First-principles data

At the r2SCAN+rVV10 level, LiNb2Se4 (space group P-3m1) shows a volume of 20 Å³ per atom.
According to r2SCAN+rVV10, Pb3TiO5 (space group Pmm2, No. 25) has a volume of 16 Å³ per atom.
According to r2SCAN+rVV10, AgGe3Te4 (space group Pm, No. 6) has a volume of 26 Å³ per atom.
At the DFT-r2SCAN level, CeNiAl (space group P-62m) shows a volume of 18 Å³ per atom.
According to r2SCANh, MgBe2Te3 (space group Cc, No. 9) has a volume of 26 Å³ per atom.
According to DFT-r2SCAN, In3VO6 (space group Ia-3, No. 206) has a volume of 12 Å³ per atom.
According to r2SCAN+rVV10, CsSb2S4 (space group P-1) has a volume of 28 Å³ per atom.
When ZrW2O8 (P213) is measured, the volume is 17.44 Å³/atom (diffraction). At the r2SCAN+rVV10 level, ZrW2O8 (space group C2/m, No. 12) shows a volume of 14 Å³ per atom.
At the r2SCAN+rVV10 level, CuZn2AlS4 (space group I-42m, No. 121) shows a volume of 19 Å³ per atom.
According to r2SCANh, Ge2Sb2Se5 (space group P-3m1) has a volume of 25 Å³ per atom.
According to HSE06+D3, Ga2ZrF6 (space group P-3m1, No. 164) has a volume of 19 Å³ per atom.
According to DFT-r2SCAN, Sr2Au3Bi (space group Pmmn) (no spin) has a volume of 28 Å³ per atom.
According to r2SCAN+rVV10, Sr7Bi3O2 (space group I4/mmm, No. 139) has a volume of 30 Å³ per atom.
According to DFT-r2SCAN, Y3Au7Ga4 (space group C2/m) has a volume of 19 Å³ per atom.
According to r2SCAN+U, Nb4VO12 (space group P1, No. 1) has a volume of 13 Å³ per atom.
According to DFT-r2SCAN, Li2CoGa8 (space group P4/mmm, No. 123) has a volume of 16 Å³ per atom.